| formula | space group | case | measured | functional | remark | ω_max(Γ) [cm^-1] |
|---|---|---|---|---|---|---|
| hexagonal-diamond Ge | - | uniaxial strain ε = +2% along [11-20] | unstrained Ge (4-layer polytype, P63/mmc): highest zone-centre phonon 299 cm⁻¹ (powder, Raman) | rev-vdW-DF2 | without LO-TO splitting | 267 |
| ordered SnGe0.5Si0.5O3 | R3 | - | - | SevenNet-l3i5 (machine-learned potential) | without LO-TO splitting | 708 |